{"formula": "Zn4SSeTe2", "sg": "P-4m2", "xc": "Stillinger-Weber (force field)", "average volume per atom [Å³ per atom]": 24.9}
{"formula": "In3Al2PAs4", "sg": "Imm2", "xc": "PBEsol", "average volume per atom [Å³ per atom]": 25.4}
{"formula": "KGaSe2", "sg": "C2/c", "xc": "PBEsol", "average volume per atom [Å³ per atom]": 29.2}
{"formula": "ordered Rb0.5K0.5C", "sg": "Pnma", "xc": "HSE06", "average volume per atom [Å³ per atom]": 25.6}
{"formula": "B2 PdCu", "sg": "Pm-3m", "xc": "PET-OMAD-S (machine-learned potential)", "average volume per atom [Å³ per atom]": 13.0, "experiment": "volume = 13.34 Å³/atom (diffraction)"}
{"formula": "Sc2VC2", "sg": "C2/c", "xc": "WC", "average volume per atom [Å³ per atom]": 13.3}
{"formula": "Zn4In2AsPN8", "sg": "Pm", "xc": "PBEsol", "average volume per atom [Å³ per atom]": 11.9}
{"formula": "LaZrCu", "sg": "Cmcm", "xc": "PET-MAD-S 1.6 (machine-learned potential)", "average volume per atom [Å³ per atom]": 23.2}
{"formula": "ordered TlBr0.8I0.2", "sg": "C2/m", "xc": "PBEsol", "average volume per atom [Å³ per atom]": 36.2}
{"formula": "CsLiTeBr4Cl2", "sg": "C2", "xc": "SevenNet-l3i5+D3(BJ) (machine-learned potential)", "average volume per atom [Å³ per atom]": 35.5}
{"formula": "FeCo2Al3", "sg": "P4/mmm", "xc": "r2SCAN", "average volume per atom [Å³ per atom]": 11.4}
{"formula": "Mn2Ga2Ge", "sg": "P-3m1", "xc": "r2SCAN", "remark": "doubtful", "average volume per atom [Å³ per atom]": 15.3}
{"formula": "Ca2GeTe3", "sg": "Immm", "xc": "PBE0", "average volume per atom [Å³ per atom]": 30.7}
{"formula": "orthorhombic perovskite YScO3", "xc": "r2SCAN+D3(BJ)", "average volume per atom [Å³ per atom]": 12.1}
{"formula": "Heusler Mn2VAl", "sg": "Fm-3m", "xc": "PET-OMat-S (machine-learned potential)", "average volume per atom [Å³ per atom]": 12.3}
{"formula": "ScCoPt2", "sg": "P4/mmm", "xc": "HISS", "remark": "doubtful", "average volume per atom [Å³ per atom]": 15.3}